DFT-r2SCAN predicts that the platinum iridium oxide Pt2IrO4 [P42/mmc, No. 131] has a volume of 12 Å³ per atom. r2SCAN+U predicts that Pr8Mn7O24 [P-1] has a volume of 12 Å³ per atom. DFT-r2SCAN gives CaFe4Au3O12 [Im-3] a volume of 11 Å³ per atom. Experiment gives BaSF (C2/m) a volume of 22.68 Å³/atom (293 K, diffraction). r2SCAN+rVV10 gives BaSF [C2/m, No. 12] a volume of 22 Å³ per atom. r2SCAN+rVV10 gives BeHF [P-4, No. 81] a volume of 10 Å³ per atom. DFT-r2SCAN predicts that IrOsSbTe3 [P21, No. 4] has a volume of 22 Å³ per atom. DFT-r2SCAN gives DySCl [P21/c, No. 14] a volume of 25 Å³ per atom. r2SCAN+D4 gives WAsOF7 [P1] a volume of 15 Å³ per atom. DFT-r2SCAN gives the titanium vanadium tungsten carbide Ti2VWC4 [I4/mmm, No. 139] a volume of 10 Å³ per atom. r2SCAN+rVV10 predicts that the cesium silver cadmium iodide CsAgCd2I6 [P21, No. 4] has a volume of 41 Å³ per atom. DFT-r2SCAN predicts that the sodium magnesium molybdenum oxide Na2MgMoO5 [P4/nmm, No. 129] has a volume of 13 Å³ per atom. DFT-PBE gives Ta2Al intermetallic [Cmmm, No. 65] a volume of 17 Å³ per atom.